At the PBEsol level, BaAu2Sn2 intermetallic (I4/mmm) (remark: without LO-TO splitting) shows a highest Γ-point phonon frequency of 143 cm^-1.
According to LDA, MgScIrPt intermetallic (F-43m) has a mean atomic volume of 15.3 Å³ per atom.
According to PBEsol, Mn2VAl3 intermetallic (P4/mmm) (remark: without LO-TO splitting) has a highest Γ-point phonon frequency of 344 cm^-1.
At the r2SCAN+D3(BJ) level, vanadium titanium tungsten sulfide (V2TiWS8) (Pmm2) shows a frequency of the lowest Γ-point optical mode (negative values denote imaginary frequencies) of 28.95 cm^-1.
At the r²SCAN level, titanium molybdenum telluride (TiMoTe4) (P-6m2) (remark: doubtful: it includes the strain energy of another functional's geometry) shows a formation enthalpy of -0.50 eV per atom.
At the PBEsol level, Ga2SbB2P5 (Cm) shows a density ρ of 3.846 g/cm3, an average nearest-neighbour interatomic distance of 2.110 Å, a lattice parameter a of 22.48 Å, a lattice parameter b of 3.524 Å, a cell parameter along the c axis of 4.794 Å and a lattice parameter β (conventional cell) of 95.54 degrees.
According to Stillinger-Weber (force field), ZnCd5S4Te2 (P1) has a bulk modulus of 59 GPa.
At the r2SCAN+rVV10 level, calcium cadmium oxide (CaCdO2) (P3121) (in the SrCdO2 lattice) shows a calculated minimum direct band gap of 1.765 eV. Measurements on unstrained Cd0.5Ca0.5O (alloy, Fm-3m) find an optical gap of 2.83 eV.
According to r²SCAN, HfPdNi2Ge2 (P4mm) (+1% biaxial strain in the (001) plane) has a bulk resistivity at room temperature of 67.4 μΩ-cm.
According to r2SCAN+D3(BJ), β-GaSe (P63/mmc) (uniaxial [1-100] strain of -0.75%) has a strain energy of 0.413 meV atom⁻¹ and a uniaxial stress (+ tensile, − compressive) of -0.724 GPa.
At the PBEsol level, molybdenum nitride (MoN2) (P63/mmc) shows a frequency of the lowest Γ-point optical mode (negative values denote imaginary frequencies) of 161.8 cm^-1, an average lattice thermal conductivity at 300 K of 123.9 W m⁻¹ K⁻¹, an in-plane (⊥ c) lattice thermal conductivity at 300 K of 117.7 W m⁻¹ K⁻¹, a phonon thermal conductivity along the c-axis at 300 K of 136.3 W m⁻¹ K⁻¹ and a lattice thermal conductivity (κ_xx + κ_yy + κ_zz)/3 at 300 K with one isotope per element of 176.2 W m⁻¹ K⁻¹.
According to PET-OMat-S (machine-learned potential), MgScInGa intermetallic (Pmmm) has a formation enthalpy of -0.38 eV per atom.
At the r²SCAN level, monoclinic ZrMo2O8 (C2/c) (uniaxial ε_[100] = +2%, ε_⊥ = 0) shows an average nearest-neighbour interatomic distance of 1.832 Å, a shortest Mo–neighbor distance in the first coordination shell of 1.681 Å and a maximum distance from Mo to its first-shell neighbors of 2.065 Å.
At the r2SCAN-L level, cesium thallium barium bromide (CsTlBa2Br6) (R3) (remark: doubtful) shows a directional harmonic mean hole mass ⟨1/m_h*⟩⁻¹ of 7.417 mₑ.
At the LDA level, magnesium mercury zinc selenide (MgHg2ZnSe4) (R3m) (uniaxial ε_[0001] = +2.4%, ε_⊥ = 0) shows a strain energy of 4.105 meV atom⁻¹ and a uniaxial stress (+ tensile, − compressive) of 2.103 GPa.
At the PBEsol level, rock-salt GaN (remark: without LO-TO splitting) shows a highest Γ-point phonon frequency of 247 cm^-1. Experimentally, GaN (F-43m) has a highest zone-centre phonon of 552 cm⁻¹.
At the PBEsol level, Ga5Al3Sb8 (P3m1) shows a mean atomic volume of 28.7 Å³ per atom.
According to PBEsol, Na3LiCl3Br (P4/mmm) has an average high-frequency dielectric constant of 2.755, a direction-averaged n(0) of 1.660 and a birefringence Δn (n_e − n_o) of 0.001.
At the LDA level, TaNi6Zn intermetallic (P-6m2) shows a density of states within about 0.2 eV of the Fermi energy of 0.607 states/eV per atom.
At the PBEsol level, FrKI2 (R-3m) (+3% biaxial strain in the (0001) plane) (remark: without LO-TO splitting) shows a highest Γ-point phonon frequency of 95 cm^-1.
According to PBEsol+D3, SrMg2AsP (P3m1) (3/3 superlattice) has a mean atomic volume of 23.4 Å³ per atom.
At the PBEsol level, zirconium vanadium tin germanide (Zr4V4SnGe3) (I4mm) shows a density ρ of 7.326 g/cm3, an average nearest-neighbour interatomic distance of 2.642 Å, a lattice parameter a of 5.276 Å, a cell parameter along the c axis of 14.74 Å, an average distance from Sn to its 9 nearest neighbors of 2.757 Å and an average distance from Ge to its 9 nearest neighbors of 2.696 Å.
At the PBEsol level, SrAgSn3 intermetallic (I4mm) shows a density ρ of 6.697 g/cm3, an average nearest-neighbour interatomic distance of 2.907 Å, a lattice parameter a of 4.933 Å, a cell parameter along the c axis of 11.24 Å and a ⟨d⟩ from the Sr site to its 17 NNs of 3.758 Å.
According to HSE06+BSE, orthorhombic ZnSiN2 (Pna21) ((001) biaxial strain, ε = +0.5%) has a 589 nm refractive index with excitonic contributions included of 2.299. As measured, ZnSiN2 (Pna21) has a refractive index of 2.179 (film, at 676.4 nm, in the basal plane, TE min guided mode, assumed to be n_x).
According to OFR2, W2CoRu5 (I4/mmm) has a calculated bandgap energy of 0.00 eV.
At the LDA level, InGeTe (R-3m) shows a frequency of the lowest Γ-point optical mode (negative values denote imaginary frequencies) of 32.89 cm^-1.
At the HISS level, Sc2NiGa3 (P3m1) shows a mean atomic volume of 17.0 Å³ per atom.
According to PET-OMat-S+D3(BJ) (machine-learned potential), magnesium mercury zinc telluride (Mg3HgZn2Te6) (P3m1) (remark: without LO-TO splitting) has a highest Γ-point phonon frequency of 287 cm^-1.
At the r²SCAN level, layered LiMoO2 (R-3m) (P = 6 GPa) shows a mean atomic volume of 8.6 Å³ per atom.
According to HSE06, tantalum molybdenum silicide (TaMoSi) (Ima2) (remark: doubtful: it includes the strain energy of another functional's geometry) has a formation enthalpy of -0.51 eV per atom.
According to r2SCAN+SOC, praseodymium indium selenide (PrInSe2) (Amm2) has a calculated bandgap energy of 0.00 eV.
According to r2SCAN+D3(BJ)-ATM, Ti2GeC (R-3m) has a Drude plasma energy ħω_p averaged over directions of 4.585 eV, a free-carrier plasma energy in the ab plane of 4.919 eV, a bare c-axis plasma frequency ω_p,c of 3.831 eV, a product of resistivity and electron mean free path, averaged over directions of 11.75 10⁻¹⁶ Ω m², an in-plane ρ_0 × λ (⊥ c) of 10.57 10⁻¹⁶ Ω m² and a c-axis resistivity scaling figure of merit (ρ_0λ) of 15.13 10⁻¹⁶ Ω m².